Q: What does LDA give for a (11-20)-oriented film of bismuth (Bi) (about 12 Å thick, with In for the outermost Bi)?
A: The density of states within about 0.2 eV of the Fermi level is 0.669 states/eV per atom.

Q: What does HSE06@PBE give for an Al substitutional on Ga (Al_Ga) (site 1 of 3) in Ga5InAs6 [Pmm2] (1 in 10)?
A: The calculated widest gap near the Fermi level is 1.001 eV and the calculated gap between filled and empty levels is 1.001 eV.

Q: What does r2SCAN give for an atomically thin sheet of tungsten ditelluride (WTe2)?
A: The calculated widest gap near the Fermi level is 1.309 eV and the calculated gap between filled and empty levels is 1.309 eV.

Q: What does PBEsol give for the (11-20) O3-RhNaO2 surface (6.2 Å film)?
A: The surface energy is 1.89 J/m².

Q: What does PBE give for the (100) NiIrGe2 surface [Pmn21] (3.6 Å film)?
A: The mean distance to the nearest neighbour is 2.415 Å, the distance between the film's outermost nuclei is 2.576 Å and the shortest distance between two atoms is 2.415 Å.

Q: What does PBE give for Pt3CoSi4 [Pm]?
A: The density of states within about 0.4 eV of the Fermi level is 0.268 states/eV per atom.

Q: What does LDA give for BiSbSe3 [R3m]?
A: The formation energy is -0.31 eV per atom.

Task: estimate the PBEsol result for the (100) RuTiO4 surface [P-421m] (9.3 Å film).
Answer: density of states within about 0.2 eV of the Fermi level 0.692 states/eV per atom

Task: estimate the r2SCAN result for the (100) RuAsN surface [Pmn21] (5.7 Å film) (remark: doubtful: it includes the strain energy of another functional's geometry).
Answer: surface energy 1.47 J/m²

Task: estimate the LDA result for Pb6TeSe2S3 [C2/m] (remark: doubtful: the gap is so narrow that the bands may be inverted).
Answer: hole mass (harmonic mean over directions) 0.099 m_e

Q: What does PBE+D3(BJ) give for a sheet of 1T-TiSe2 [P-3m1] (4 layers)?
A: The cleavage energy is 0.61 J/m².

Q: What does rev-vdW-DF2 give for a sheet of WMoTe4 [Pmmn] (2 layers)?
A: The calculated band gap is 0.99 eV.

Task: estimate the PBEsol result for the (11-20) GaInN2 surface [P3m1] (6.7 Å film).
Answer: calculated band gap 0.92 eV
In experiments on In0.5Ga0.5N (alloy, wurtzite, P63mc), the band gap is 1.75 eV (film, 295 K, optical absorption).

Q: What does PBE give for the (110) NiPtCo2Fe2 surface [P4/mmm] (8.2 Å film)?
A: The largest spin moment on one atom is 2.978 μB.

Q: What does LAK give for the (010) AlSc4N5 surface [Immm] (8.9 Å film)?
A: The calculated smallest direct gap is 0.992 eV.

Task: estimate the r2SCAN result for neutral interstitial H (H_i) in ReZrSi [P31m] (27-atom cell, from the pure elements).
Answer: formation energy 0.04 eV

Q: What does PBE give for the (010) surface of CuInSSe [Cc] (4.1 Å film)?
A: The calculated band gap is 1.33 eV.
Experiment gives bulk CuInSSe (alloy, I-42d) a band gap of 1.2 eV.

Task: estimate the PBEsol result for HfNiSi2 [Pmn21] (remark: doubtful: it includes the strain energy of another functional's geometry).
Answer: formation energy -0.65 eV per atom

Q: What does revPBE give for the (0001) omega-phase hafnium surface (16.2 Å film) (remark: doubtful: it includes the strain energy of another functional's geometry)?
A: The surface energy is 1.55 J/m².

Task: estimate the PBEsol result for a neutral Nb-on-Bi antisite defect (Nb_Bi) in BiNbLi2O6 [R3] (40-atom cell, from the pure elements).
Answer: formation energy -7.31 eV

Task: estimate the WC result for the (11-20) surface of Cd2PCl [R3m] (10.8 Å film) (remark: doubtful: it includes the strain energy of another functional's geometry).
Answer: surface energy 0.30 J/m²

Task: estimate the LDA result for AlGa4AsP2Sb2 [Cm].
Answer: calculated band gap 0.50 eV

Task: estimate the LDA result for the (100) surface plane of low cristobalite (silica) (10.1 Å film).
Answer: electron affinity 4.16 eV
Measurements on SiO2 (amorphous) find an electron affinity of 0.9 eV (298 K).

Q: What does r2SCAN give for a neutral vacant Rb site (Vac_Rb) in LaRbS2 [R-3m] (28-atom cell)?
A: The calculated widest gap near the Fermi level is 3.109 eV and the calculated gap between filled and empty levels is 0.000 eV.
Measurements on LaRbS2 (R-3m) find a band gap of 3.84 eV (doped, band edge in photoluminescence excitation).